Computed values

With DFT-r2SCAN, we obtain for Zr3HfN4 (space group Cmmm) (on the lattice of Zr3TiN4) a DOS near EF (about ±0.2 eV) of 0.311 states/eV per atom. With DFT (LDA), we obtain for TaW2CN2 (space group P-6m2) a DOS near EF (about ±0.2 eV) of 0.298 states/eV per atom. Calculations on cubic V3Si (with the lattice vectors of V3Ge) with MS2 yield a DOS near EF (about ±0.2 eV) of 1.465 states/eV per atom. Calculations on NiHf2 (space group I4/mcm) with DFT (LDA) yield a DOS near EF (about ±0.2 eV) of 0.960 states/eV per atom. With DFT-r2SCAN, we obtain for tetragonal LaC2 (space group I4/mmm) a DOS near EF (about ±0.2 eV) of 0.325 states/eV per atom, a ⟨vF⟩ of 7.486 10⁵ m/s, a ħω_p (directional average) of 5.718 eV, a bare in-plane plasma frequency ωp,ab of 5.247 eV, a ħω_p,c of 6.560 eV and a ⟨ρλ⟩ (orientational average) of 12.74 10⁻¹⁶ Ω m². Calculations on CuAu-type BiLi with DFT (LDA) yield a DOS near EF (about ±0.2 eV) of 0.322 states/eV per atom and a ⟨vF⟩ of 13.07 10⁵ m/s. Calculations on δ-TiN (+2.4% strain along the [111] axis, no transverse cell relaxation) with DFT-PBEsol yield a DOS near EF (about ±0.2 eV) of 0.415 states/eV per atom, a ⟨vF⟩ of 7.115 10⁵ m/s, a ħω_p (directional average) of 7.731 eV, a bare in-plane plasma frequency ωp,ab of 7.816 eV, a ħω_p,c of 7.556 eV and a ⟨ρλ⟩ (orientational average) of 6.057 10⁻¹⁶ Ω m². Measurements on unstrained TiN (Fm-3m) find a plasma energy of 7 eV. Calculations on ordered Ga0.5In0.5As (space group R-3m) with DFT-PBEsol yield a DOS near EF (about ±0.2 eV) of 0.549 states/eV per atom, a ⟨vF⟩ of 7.952 10⁵ m/s, a shear modulus (VRH average) of 24.53 GPa, a Hill Young's modulus EH of 66.47 GPa, an elastic stiffness constant C11 of 106.5 GPa and an elastic stiffness constant C12 of 53.44 GPa. Calculations on Zr3TiN4 (space group Pm-3m) with vdW-DF-cx yield a DOS near EF (about ±0.2 eV) of 0.388 states/eV per atom. With DFT-r2SCAN, we obtain for WVZrC2 (space group R3m) a DOS near EF (about ±0.2 eV) of 0.299 states/eV per atom, a shear modulus (VRH average) of 143.1 GPa, a Hill Young's modulus EH of 357.9 GPa, an elastic stiffness constant C11 of 436.3 GPa, an elastic stiffness constant C12 of 108.4 GPa and an elastic stiffness constant C13 of 152.2 GPa. Calculations on TaSb2 (space group C2/m) (with the lattice vectors of TaAs2) with DFT (LDA) yield a DOS near EF (about ±0.2 eV) of 0.134 states/eV per atom. With DFT-PBEsol, we obtain for NbTa2TiGe4 (space group I-4m2) a DOS near EF (about ±0.2 eV) of 0.661 states/eV per atom, a shear modulus (VRH average) of 60.05 GPa, a Hill Young's modulus EH of 159.2 GPa, an elastic stiffness constant C11 of 370.0 GPa, an elastic stiffness constant C12 of 44.34 GPa and an elastic stiffness constant C13 of 43.30 GPa. With DFT-r2SCAN, we obtain for IrCu (space group P4/mmm) a DOS near EF (about ±0.2 eV) of 1.441 states/eV per atom and a ⟨vF⟩ of 3.565 10⁵ m/s. With DFT-PBEsol, we obtain for ordered Hf0.5Ti0.5N (space group R3m) a DOS near EF (about ±0.2 eV) of 0.381 states/eV per atom, a ⟨vF⟩ of 4.779 10⁵ m/s, a shear modulus (VRH average) of 86.19 GPa, a Hill Young's modulus EH of 226.9 GPa, an elastic stiffness constant C11 of 323.5 GPa and an elastic stiffness constant C12 of 148.4 GPa. Calculations on α-Ta ((001)-plane biaxial strain: +1%) with DFT-PBEsol yield a DOS near EF (about ±0.2 eV) of 1.321 states/eV per atom, a ⟨vF⟩ of 6.043 10⁵ m/s, a ħω_p (directional average) of 8.996 eV, a bare in-plane plasma frequency ωp,ab of 8.906 eV, a ħω_p,c of 9.172 eV and a ⟨ρλ⟩ (orientational average) of 4.164 10⁻¹⁶ Ω m². Measurements on unstrained Ta (Im-3m) find a plasma energy of 6.2 eV. Calculations on ZrFe2Si2 (space group I4/mmm) with DFT (LDA) yield a DOS near EF (about ±0.2 eV) of 0.761 states/eV per atom. Calculations on RuVSi (space group F-43m) with LDA+SOC yield a DOS near EF (about ±0.2 eV) of 1.485 states/eV per atom and a ⟨vF⟩ of 2.275 10⁵ m/s. With DFT-r2SCAN, we obtain for NbZr2CN2 (space group P3m1) a DOS near EF (about ±0.2 eV) of 0.304 states/eV per atom, a shear modulus (VRH average) of 172.3 GPa, a Hill Young's modulus EH of 425.5 GPa, an elastic stiffness constant C11 of 486.5 GPa, an elastic stiffness constant C12 of 136.8 GPa and an elastic stiffness constant C13 of 175.0 GPa. With DFT-PBEsol, we obtain for MoWTiC2 (space group R3m) a DOS near EF (about ±0.2 eV) of 0.678 states/eV per atom, a ħω_p (directional average) of 3.923 eV, a bare in-plane plasma frequency ωp,ab of 3.781 eV, a ħω_p,c of 4.192 eV, a ⟨ρλ⟩ (orientational average) of 9.710 10⁻¹⁶ Ω m² and a resistivity–mean free path product in the basal plane of 10.63 10⁻¹⁶ Ω m². Calculations on LaZn (space group Pm-3m) with DFT-PBEsol yield a DOS near EF (about ±0.2 eV) of 1.015 states/eV per atom, a ⟨vF⟩ of 4.260 10⁵ m/s, a ħω_p (directional average) of 5.076 eV and a ⟨ρλ⟩ (orientational average) of 10.67 10⁻¹⁶ Ω m². With DFT (LDA), we obtain for AgTa2 (space group P-3m1) (with the lattice vectors of Mo2Ag) a DOS near EF (about ±0.2 eV) of 0.912 states/eV per atom and a ⟨vF⟩ of 3.734 10⁵ m/s. Calculations on rock-salt TiC (3 GPa) with DFT-PBEsol yield a DOS near EF (about ±0.2 eV) of 0.149 states/eV per atom, a shear modulus (VRH average) of 194.2 GPa, a Hill Young's modulus EH of 473.4 GPa, an elastic stiffness constant C11 of 585.4 GPa, an elastic stiffness constant C12 of 128.2 GPa and an elastic stiffness constant C44 of 174.2 GPa. Experiment gives TiC (Fm-3m) at ambient pressure a shear modulus of 186 GPa (single crystal, 298 K), a C11 of 513 GPa (single crystal, 298 K) and a C12 of 113 GPa. Experiment gives TiC (NaCl structure, Fm-3m) at ambient pressure a C44 of 175 GPa. Experiment gives TiC (cubic, Fm-3m) at ambient pressure a Young's modulus of 448 GPa. Calculations on TlCa (space group Pm-3m) (with the lattice vectors of CaHg) with rSCAN yield a DOS near EF (about ±0.2 eV) of 0.398 states/eV per atom. With DFT-r2SCAN, we obtain for rock-salt HfB a DOS near EF (about ±0.2 eV) of 0.514 states/eV per atom, a ⟨vF⟩ of 7.325 10⁵ m/s, a ħω_p (directional average) of 7.342 eV and a ⟨ρλ⟩ (orientational average) of 6.965 10⁻¹⁶ Ω m².